Formula  Symmetry  System  Functional  Remark  Result  experimental value
Bi3SbTe6  R3m, No. 160  substitutional germanium impurity at the bismuth site (site 2 of 3), 1 out of 12  LDA  doubtful: it includes the strain energy of another functional's geometry  substitution energy 0.5 eV  -
Ga2Al2PN3  Fmm2  -  PET-OMat-S (machine-learned potential)  -  formation energy -0.7 eV/atom  -
K2NiF4-type cesium tetrachlorocadmate  -  (100) surface, film 5.4 angstroms in thickness  PBE  -  EA 2.6 eV  -
Ni  Fm-3m  -  rev-vdW-DF2  -  magnetization M 0.6 μB/atom  saturation moment per atom = 0.6 μB (bulk)
HfO2  P42/nmc  (100) surface, 10.8 Å film  WC  doubtful: it includes the strain energy of another functional's geometry  surface energy per unit area 1.3 J/m²  -
Zn4ZrSnSiGeN8  P1  -  PBE  -  hole eff. mass (directional harmonic avg.) 0.621 m_e; mixing enthalpy with respect to P1 Zn4Sn2SiGeN8 and P1 Zn4Zr2SiGeN8 0.191 meV atom⁻¹  -
Sb2SeTe2  R3m, No. 160  -  HSE06@PBE  -  theoretical maximum gap around the Fermi energy 0.450 eV; theoretical energy gap between occupied and unoccupied states 0.450 eV  Sb2SeTe2 (alloy, R-3m): band gap = 0.24 eV (300 K, infrared transmission)
W3MoS4Te4  Pm, No. 6  -  r2SCAN+D3(BJ)  doubtful  near-Fermi-level density of states (DOS, window half-width ≈ 0.4 eV) 0.244 states/eV per atom  -
Ni3Cu3Al2  R-3m, No. 166  (11-20) surface, film 6.1 angstroms in thickness  PBE  -  surface energy per unit area 1.6 J/m²  -
zinc oxide  P42/mnm, No. 136  neutral zinc monovacancy, 32-atom supercell at +3% (001) epitaxial strain  PBEsol  -  mean outward displacement of first-shell atoms from the defect site 0.269 angstrom; largest displacement magnitude among host-lattice atoms 0.364 angstrom  -
ordered Mg0.25Zn0.75O  Amm2, No. 38  (010) surface, film 3.9 angstroms in thickness  rigid-ion Morse (force field)  doubtful: the cell's symmetry or starting geometry may have kept it from a lower structure  surface energy per unit area 3.0 J/m²  -
C49 HfSi2  Cmcm  (001) surface, 9.1 Å film  PBEsol  -  surface energy per unit area 1.7 J/m²  -
Ga2AlP2As  Cm  -  PBE  -  theoretical minimum vertical band gap 1.691 eV  -
Cs2Pb2IBr5  I4/mmm, No. 139  -  PET-OMAD-S+D3(BJ) (machine-learned potential)  -  Debye temperature from elastic constants 129.1 K  -
tantalum pentoxide  Cmmm, No. 65  (010) surface, film 19.5 angstroms in thickness  HSE06@PBE  -  EA 4.0 eV  Ta2O5 (phase not stated): electron affinity = 3.3 eV
In2Al3As4P  Imm2, No. 44  -  HSEsol  -  theoretical VBM–CBM gap 1.5 eV  -